Computed values

r2SCAN gives CrFe3NiAl5 (space group No. 99) a V/N of 12.4 A^3/atom.
r2SCAN+rVV10 predicts that CuInAsO5 (space group P4/nmm) has a V/N of 12.8 A^3/atom.
As measured, ZrGe2 (Cmcm) has a volume of 17.78 Å³/atom (diffraction). r2SCAN predicts that ZrGe2 (space group No. 63) has a V/N of 18.2 A^3/atom.
r2SCAN gives the Pd13S2(211) surface (space group No. 2) a specific surface energy of 1.14 J m-2.
r2SCAN predicts that Ni3Pt4 (space group No. 71) has a maximum local magnetic moment of 0.99 μB, a μ_0M_s of 0.52 T, a Fermi-level spin polarization magnitude of 63 % and an energetic preference for ferromagnetism over the lowest-lying alternative ordering of 16 meV per magnetic atom.
r2SCAN+U predicts that V4WO9 (space group P-1) has a theoretical Eg (direct) of 1.09 eV.
r2SCAN predicts that Cs2HgSn (space group No. 63) has a ρ of 5.21 g/cm³, a ΔE vs. competing phases of -15 meV per atom and a cohesive energy of 1.61 eV per atom.
r2SCAN+U gives InVO3 (space group P-1) (remark: the magnetic order is undecided) a net spin moment of 0.40 μB/atom.
PBEsol+DMFT at 600 K with a fixed double counting, paramagnetic predicts that CsFe2P4 (space group No. 139) (double counting: fixed, bands: pbesol, kelvin: 600) has a gap in the paramagnetic DMFT spectral function of 0.0 eV, a mass enhancement m*/m from DFT+DMFT of 1.91, a Sommerfeld constant per formula unit calculated within DMFT of 24.5 mJ/(mol K²), a largest persistent on-site moment along one axis in the paramagnetic DMFT solution of 0.87 μB and a max. local √⟨m_z²⟩ (DMFT) of 1.96 μB.
r2SCAN+U gives Mo3ReO12 (space group Pc) a ρ of 5.12 g/cm³, a ΔE vs. competing phases of 12 meV per atom and a density of states at the Fermi energy of 0.07 per eV per atom.
r2SCAN predicts that CuGe2O5 (space group Pnnm) has a net spin moment of 0.00 μB/atom.
HSE06 predicts that LiLu(NO3)4 (space group P1) has a theoretical band gap Eg of 5.83 eV.
r2SCAN predicts that IrCuZn3 (space group Cmmm) has a formation energy per atom of -0.20 eV per atom.
r2SCAN gives Mg2Cr5C3 (space group No. 139) a maximum local magnetic moment of 1.71 μB, a μ_0M_s of 0.00 T, a Fermi-level spin polarization magnitude of 0.00 % and an energetic preference for ferromagnetism over the lowest-lying alternative ordering of -37 meV per magnetic atom.
r2SCAN predicts that ZnCoF6 (space group No. 225) has a theoretical Eg (direct) of 0.32 eV.
r2SCAN predicts that BaLaO2 (space group No. 187) has a formation energy per atom of -2.85 eV per atom.
r2SCAN+U gives MgMo2O5 (space group No. 63) a net spin moment of 0.00 μB/atom.
r2SCAN+rVV10 gives AgZnBSe3 (space group No. 82) a formation energy per atom of -0.35 eV per atom.
r2SCAN+U gives Ba8Mn3Os4WO24 (space group No. 166) (remark: the magnetic order is undecided) a maximum local magnetic moment of 4.20 μB.
r2SCAN predicts that Mg2MnRuN4 (space group No. 8) has a V/N of 9.4 A^3/atom.
r2SCAN+rVV10 gives LaCr3As3 (space group No. 160) a maximum local magnetic moment of 3.36 μB, a μ_0M_s of 0.24 T, a Fermi-level spin polarization magnitude of 12 % and an energetic preference for ferromagnetism over the lowest-lying alternative ordering of -103 meV per magnetic atom.
r2SCAN+rVV10 predicts that ScSbSe2 (space group P-1) has a net spin moment of 0.00 μB/atom.
HSE06 gives AcNbO4 (space group No. 13) a theoretical band gap Eg of 5.03 eV.
r2SCAN predicts that ZnNbN (space group No. 156) has a net spin moment of 0.00 μB/atom.
r2SCAN gives CaTi5Ag (space group No. 11) a formation energy per atom of 0.02 eV per atom.
r2SCAN+rVV10 gives Ta2O5(CO2) (space group P1) a theoretical band gap Eg of 3.30 eV.
r2SCAN predicts that Au2Hf2O5 (space group No. 12) has a ρ of 10.28 g/cm³, a ΔE vs. competing phases of 149 meV per atom and a cohesive energy of 6.17 eV per atom.
r2SCAN predicts that Ti2NbCr3Si3 (space group No. 38) has a formation energy per atom of -0.52 eV per atom.
As measured, FeNi2 (alloy, Fm-3m) has a saturation moment per atom of 1.444 μB (2 K, SQUID). r2SCAN predicts that FeNi2 (space group No. 71) has a maximum local magnetic moment of 3.03 μB, a μ_0M_s of 1.50 T, a Fermi-level spin polarization magnitude of 55 % and an energetic preference for ferromagnetism over the lowest-lying alternative ordering of 61 meV per magnetic atom.
HSE06 gives Li3CaV3O3H9F23 (space group No. 143) a V/N of 16.1 A^3/atom.
r2SCAN gives Fe12ThO20 (space group No. 196) a theoretical band gap Eg of 1.96 eV.
PBEsol+DMFT at 600 K with a fixed double counting, paramagnetic predicts that YTi3Mo2Fe12 (space group No. 189) (double counting: fixed, bands: pbesol, kelvin: 600) has a gap in the paramagnetic DMFT spectral function of 0.0 eV, a mass enhancement m*/m from DFT+DMFT of 2.00, a Sommerfeld constant per formula unit calculated within DMFT of 174.6 mJ/(mol K²), a largest persistent on-site moment along one axis in the paramagnetic DMFT solution of 0.94 μB and a max. local √⟨m_z²⟩ (DMFT) of 2.05 μB.